Computed values

CdH12TeO9 in R3, 4.5 GPa / HSE06 / volume per atom 8.7 A^3/atom
BaRhIrSn2 in I-4m2, (100) in-plane biaxial strain of +2.4% / HSE06 / volume per atom 24.7 A^3/atom
GaI2 (gallium diiodide) in Cm / rev-vdW-DF2 / volume per atom 40.2 A^3/atom; vs expt.: GaI2 (R3c): volume 39.97 Å³/atom (diffraction)
CuWO3F2 in P21/m, 8 GPa / PET-OMat-S (machine-learned potential) / volume per atom 12.3 A^3/atom
Fe7Co5PtNi in P4mm, 5 GPa / PBEsol / volume per atom 11.1 A^3/atom
Hg3S2Se in I-4m2 / PET-OMat-S (machine-learned potential) / volume per atom 28.2 A^3/atom
Al7PAs2Sb4 in R3m / PBEsol / volume per atom 26.1 A^3/atom
Bi2Al3P3S3 in Pmm2 / N12 / volume per atom 25.3 A^3/atom
Sc5SeO4 in R-3m / r²SCAN / volume per atom 12.6 A^3/atom
IrPtNi2Al4 in I4mm, under uniaxial strain of +3% in the [110] direction / PBEsol / volume per atom 13.0 A^3/atom
YCoGa5 in P4/mmm / r2SCAN+rVV10 / volume per atom 16.7 A^3/atom
Y3Sc3Al2N8 in R3m, under uniaxial strain of -1.5% in the [1-100] direction / PBEsol / volume per atom 11.5 A^3/atom
CrPt3 in I4/mmm, spins ferromagnetic / PBEsol / volume per atom 14.4 A^3/atom; vs expt.: CrPt3 (Pm-3m): volume 14.52 Å³/atom (diffraction)
Ba3MoN3 in Cmcm / PET-OMat-S (machine-learned potential) / volume per atom 23.3 A^3/atom
delta-TaN in Fm-3m / SOGGA11 / volume per atom 10.6 A^3/atom; vs expt.: TaN (P6/mmm): volume 11.28 Å³/atom (diffraction)
Ti2VTe4 in P-1, (001) in-plane biaxial strain of +0.8% / r²SCAN (remark: doubtful) / volume per atom 25.3 A^3/atom
Ba2SrCaSe3S in Pm / r²SCAN / volume per atom 31.6 A^3/atom
Nb4SiC5 in R3m / r2SCAN+rVV10 / volume per atom 12.6 A^3/atom
Pt2CuAl4 in I4/mmm / PBEsol / volume per atom 14.9 A^3/atom
CsAg2OCl in P4/mmm / LDA / volume per atom 21.5 A^3/atom
PtCu in C2 / EAM (force field) / volume per atom 12.8 A^3/atom
PbSnZnSe3 in I4mm / MS-PBEl / volume per atom 26.3 A^3/atom
Pb3ZrTiRuO9 in Amm2, (100) in-plane biaxial strain of +1.2% / MACE-MPA-0 (machine-learned potential) / volume per atom 13.9 A^3/atom
Ba2UP2O10 in C2/m, (100) in-plane biaxial strain of +1.5% / r²SCAN / volume per atom 16.0 A^3/atom; vs expt.: unstrained Ba2UP2O10 (C2/m): volume 15.35 Å³/atom (293 K, diffraction)
In3S4 in P-43m / PBEsol / volume per atom 27.0 A^3/atom; vs expt.: In3S4 (Fd-3m): volume 22.02 Å³/atom (diffraction)
MoAl5 in P6322 / EAM (force field) / volume per atom 17.0 A^3/atom; vs expt.: volume 15.43 Å³/atom (diffraction)
NaAlTe2 in P-3m1 / SevenNet-0+D3(BJ) (machine-learned potential) / volume per atom 26.3 A^3/atom
MgAgAs-type LuNiSb / PBEsol / volume per atom 19.6 A^3/atom; vs expt.: volume 20.04 Å³/atom (diffraction)
Na2MnSnS4 in I-4 / LDA / volume per atom 23.5 A^3/atom
B5AlSb3As3 in P3m1 / MACE-MPA-0 (machine-learned potential) / volume per atom 17.3 A^3/atom
CuCo2CrO4 in C2/m, (001) in-plane biaxial strain of +2.4% / PET-OMat-S (machine-learned potential) / volume per atom 10.8 A^3/atom
TiTa4Re5 in P4/mmm / PET-OMat-S (machine-learned potential) / volume per atom 16.2 A^3/atom